DFT (PBEsol) predicts that Cd5SeTe4 (I-4, #82) (remark: doubtful: two programs disagree under PBEsol) has a mean high-frequency relative permittivity of 8.979 and a direction-averaged n(0) of 2.997.

AK13 gives SrCaMgS3 (C2/c, #15) an electron effective mass of 0.58 m_0.

DFT (PBEsol) gives Mg2Zn2STe2Se (Pm) (remark: doubtful) a mean high-frequency relative permittivity of 6.547 and a direction-averaged n(0) of 2.559.

DFT (r2SCAN) predicts that Y3Ag2Al (P4/mmm, #123) has a mean density of states in a window of roughly ±0.2 eV centred on EF of 0.523 states/eV per atom, an intraband plasma frequency ωp (isotropic average) of 3.413 eV, a basal-plane Drude plasma energy ħω_p of 3.734 eV, an intraband plasma frequency ωp (E ∥ c) of 2.659 eV, a product of resistivity and electron mean free path, averaged over directions of 20.52 10⁻¹⁶ Ω m² and a resistivity–mean free path product in the basal plane of 17.91 10⁻¹⁶ Ω m².

r²SCAN+rVV10 gives CaAu2Sn2 (I4/mmm, #139) a mean density of states in a window of roughly ±0.2 eV centred on EF of 0.316 states/eV per atom.

DFT (r2SCAN) gives Cs2RbAlF6 (Fm-3m, #225) a unit-cell edge length a of 9.032 Å, a density ρ of 4.437 g/cm3 and an avg. NN distance rNN of 2.189 Å.

DFT (PBEsol) gives ScMo5 (C2/m) (at 12 GPa) a mean density of states in a window of roughly ±0.2 eV centred on EF of 0.640 states/eV per atom.

DFT (PBEsol) predicts that Bi2Sn3As6 (R3m, #160) has an average volume per atom of 25 Å^3/atom.

DFT (PBEsol) predicts that CaGaH5 (P21, #4) (ε_biax = +3% in the (001) plane) has a strain energy per atom of 4.570 meV atom⁻¹ and a ⟨σ∥⟩ (tension positive) of 2.322 GPa.

DFT (LDA) gives CaSn2Se3 (P-3m1, #164) an average volume per atom of 26 Å^3/atom.

GFN1-xTB (tight binding) predicts that β-Ga2O3 (ε_biax = +2.4% in the (100) plane) has an average volume per atom of 11 Å^3/atom. Measurements on unstrained Ga2O3 (C2/m) find a volume of 10.44 Å³/atom (273 K, diffraction).

MACE-MPA-0 (machine-learned potential) predicts that SrPbHf2O6 (Imm2, #44) has an enthalpy of formation of -3.1 eV atom⁻¹.